{"compound": "BaTa₂O₆", "space_group": "Fm-3m, No. 225", "method": "r2SCAN meta-GGA", "volume [Å³/atom]": 14.1}
{"compound": "RhTeBr", "space_group": "C2/m, No. 12", "method": "r2SCAN+rVV10", "volume [Å³/atom]": 25.1}
{"compound": "NaLi2Bi", "space_group": "Fm-3m", "method": "HSEsol", "net magnetic moment [μB/atom]": 0.00}
{"compound": "barite-type BaSeO₄", "method": "r2SCANh", "net magnetic moment [μB/atom]": 0.00}
{"compound": "NaAlS2", "space_group": "P43212", "method": "r2SCAN meta-GGA", "volume [Å³/atom]": 22.2}
{"compound": "La₂(CN₂)₃", "space_group": "C2/m, No. 12", "method": "r2SCAN meta-GGA", "volume [Å³/atom]": 17.7}
{"compound": "K₂PbCl₆", "space_group": "Fm-3m, No. 225", "system": "start: r²SCAN", "method": "G0W0 from r2SCAN", "least direct gap by G0W0 from r2SCAN [eV]": 3.36, "excess of the least direct gap over the band gap by G0W0 from r2SCAN [eV]": 0.00}
{"compound": "ZrVF6", "space_group": "Fm-3m", "method": "harmonic phonons (r2SCAN+U, with PBEsol+U's Born charges)", "lowest optical phonon at Γ (negative if imaginary) by r2SCAN+U [cm⁻¹]": 4, "highest phonon at Γ without the LO shift by r2SCAN+U [cm⁻¹]": 632, "lowest phonon among the waves that double the cell (negative if imaginary) by r2SCAN+U [cm⁻¹]": 8, "most imaginary phonon (negative, or 0 if there is none) by r2SCAN+U [cm⁻¹]": 0, "top of the phonon spectrum by r2SCAN+U [cm⁻¹]": 639, "mean phonon frequency by r2SCAN+U [cm⁻¹]": 274}
{"compound": "Li₂(IO₃)₂(O₂)", "space_group": "P1, No. 1", "method": "r2SCAN meta-GGA", "largest atomic moment [μB]": 0.57, "magnetisation [T]": 0.00, "lead of parallel spins over the best other order [meV per magnetic atom]": -1}
{"compound": "LiMnI₃", "space_group": "R3c, No. 161", "method": "r2SCAN+U+rVV10", "net magnetic moment [μB/atom]": 0.00}
{"compound": "MnVO₄", "space_group": "C2/m, No. 12", "method": "r2SCAN+U+rVV10", "largest atomic moment [μB]": 3.28, "magnetisation [T]": 0.00, "lead of parallel spins over the best other order [meV per magnetic atom]": -4}
{"compound": "RbPdCrF₆", "space_group": "F-43m, No. 216", "method": "r2SCAN meta-GGA", "density [g/cm³]": 4.34, "energy above competing phases [meV/atom]": 42, "cohesive energy [eV/atom]": 4.04}
{"compound": "Li₂AuSb", "space_group": "C2/c, No. 15", "method": "HSEsol", "net magnetic moment [μB/atom]": 0.00}
{"compound": "CsPaF₆", "space_group": "R-3, No. 148", "method": "DFT (PBEsol)", "volume [Å³/atom]": 19.9}
{"compound": "Mg(ClO₄)₂", "space_group": "C2/m, No. 12", "expt.": "Mg(ClO4)2 (P21/c): density = 2.6 g/cm³ (anhydrous)", "method": "r2SCAN meta-GGA", "density [g/cm³]": 2.43, "energy above competing phases [meV/atom]": 86, "cohesive energy [eV/atom]": 2.98}
{"compound": "GdNiBC", "space_group": "P4/nmm, No. 129", "method": "r2SCAN meta-GGA", "density [g/cm³]": 8.05, "energy above competing phases [meV/atom]": -18, "cohesive energy [eV/atom]": 6.16, "states at Fermi level [per eV per atom]": 0.19}
{"compound": "NaPrTe₂", "space_group": "Fd-3m, No. 227", "method": "DFT (PBE)", "density [g/cm³]": 5.06, "energy above competing phases [meV/atom]": -59}
{"compound": "MgMoO₃(SeO₃)", "space_group": "P2₁3, No. 198", "method": "r2SCAN+U", "net magnetic moment [μB/atom]": 0.00}
{"compound": "BaCd(CO₃)₂", "space_group": "R-3, No. 148", "method": "r2SCAN meta-GGA", "calculated band gap [eV]": 4.18}
{"compound": "Fe₂Mo₂O₉", "space_group": "R-3, No. 148", "method": "r2SCAN+U", "net magnetic moment [μB/atom]": 0.00}
{"compound": "KCrMoF₇", "space_group": "P2₁/m, No. 11", "method": "DFT (PBE)", "density [g/cm³]": 2.58, "energy above competing phases [meV/atom]": 74, "cohesive energy [eV/atom]": 4.46}
{"compound": "ScAuSi", "space_group": "F-43m", "method": "r2SCAN+rVV10", "density [g/cm³]": 7.75, "energy above competing phases [meV/atom]": 82, "cohesive energy [eV/atom]": 5.01}
{"compound": "Sb₂O₃", "space_group": "C2/c, No. 15", "expt.": "Sb2O3 (orthorhombic, Pccn): optical gap = 3.3 eV", "method": "HSE06 hybrid DFT", "calculated least direct gap [eV]": 3.46}
{"compound": "zabuyelite (Li2CO3)", "space_group": "C2/c", "expt.": "volume = 9.74 Å³/atom (diffraction)", "method": "HSE06 hybrid DFT", "volume [Å³/atom]": 10.0}
{"compound": "ordered AuI₀.₅Cl₁.₅", "space_group": "P3₁12, No. 151", "method": "r2SCAN meta-GGA", "volume [Å³/atom]": 34.2}
{"compound": "NiF₃", "space_group": "R-3, No. 148", "method": "r2SCAN meta-GGA", "calculated least direct gap [eV]": 1.03}
{"compound": "HfNbSCl₇", "space_group": "C2, No. 5", "method": "r2SCAN+rVV10", "formation energy [eV/atom]": -1.76}
{"compound": "inverse spinel NiCo₂O₄", "space_group": "Imma, No. 74", "method": "r2SCAN meta-GGA", "formation energy [eV/atom]": -1.28}
{"compound": "BeNb₂O₄", "space_group": "Pmc2₁, No. 26", "method": "DFT (PBE)", "density [g/cm³]": 5.70, "energy above competing phases [meV/atom]": 112, "cohesive energy [eV/atom]": 6.65}
{"compound": "CsCuSe3", "space_group": "C2/c", "method": "HSE06 hybrid DFT", "calculated band gap [eV]": 1.07}
{"compound": "Ba₂SbBSe₅", "space_group": "C2, No. 5", "system": "gap: HSE06, wavelength: 589, thickness: 500", "method": "r2SCAN+rVV10", "calculated Kane energy of the transition across the least direct gap [eV]": 0.03}
{"compound": "CaICl", "space_group": "P2₁/c, No. 14", "method": "r2SCAN+rVV10", "density [g/cm³]": 3.17, "energy above competing phases [meV/atom]": 29, "cohesive energy [eV/atom]": 3.96}